First-principles data

Crystal	Symmetry	System	experiment	Method	Remark	Result
BN	F-43m	-	highest zone-centre phonon = 1056 cm⁻¹ (zinc blende (cubic), Raman scattering)	rev-vdW-DF2	without LO-TO splitting	top zone-centre optical mode 1032 cm⁻¹
fcc Ca	Fm-3m	-	C44 = 14 GPa (single crystal)	MS2	-	single-crystal elastic constant C33 23.7 GPa; single-crystal elastic constant C44 19.0 GPa; single-crystal elastic constant C66 19.0 GPa
trigonal ZnMn₂As₂	P-3m1	structure from r2SCAN relaxation	-	LC-ωPBE	-	computed direct gap Eg^dir 5.34 eV
paraelectric SbSI	-	-	a = 8.49, b = 4.16, c = 10.1 Å (diffraction, on the paper's own axes)	AM05	-	a 8.785 Å; b-axis length 4.048 Å; c-axis length 10.870 Å
Fe₅Y₃O₁₂ garnet	-	-	static permittivity = 15 (garnet, ceramic)	HSE06+D3	-	total (electronic + ionic) dielectric constant 15.7
orthorhombic InLaO₃	Pnma	-	a = 5.933, b = 8.22, c = 5.712 Å (powder XRD, on the paper's own axes)	BLYP	-	a 6.075 Å; b-axis length 8.457 Å; c-axis length 5.837 Å
rutile SnO2	P42/mnm	-	a = 4.737, c = 3.186 Å (powder, Guinier X-ray diffraction)	optB86b-vdW	-	a 4.787 Å; c-axis length 3.229 Å
pyrochlore Ti₂Yb₂O₇	-	-	ordered moment = 0.87 μB (for Yb, neutron powder diffraction)	r²SCANh	-	spin moment at the Yb site 0.95 μB
tetragonal Mn₂BaAs₂	I4/mmm	-	a = 4.154, c = 13.415 Å (tetragonal ThCr2Si2-type, 10 K, neutron powder diffraction)	MS2	-	a 4.108 Å; c-axis length 13.320 Å
orthorhombic BaV₂O₆·H₂O	P2₁2₁2₁	-	-	rev-vdW-DF2	-	formation energy -2.34 eV/atom
cubic GaHfPd₂	Fm-3m	-	-	GGA-PBEsol	-	formation energy -0.76 eV/atom
monoclinic VAlTe₂O₈	P2₁/c	-	-	HSEsol	-	formation energy -1.91 eV/atom
monoclinic NaSbS₂	-	-	NaSbS2 (P-1): volume = 23.95 Å³/atom (diffraction)	r²SCAN+D3	-	mean atomic volume 23.5 Å³ per atom
defect chalcopyrite In₂HgTe₄	-	-	band gap = 0.86 eV (defect chalcopyrite (uncertain), 298 K)	HSEsol	-	computed electronic band gap 1.28 eV
orthorhombic CoB	Pnma	-	band gap = 0 eV (a metal, no gap)	HSEsol	-	computed electronic band gap 0.00 eV
triclinic Na₂Be₄B₄O₁₁	P1	-	-	B3LYP	-	computed direct gap Eg^dir 7.07 eV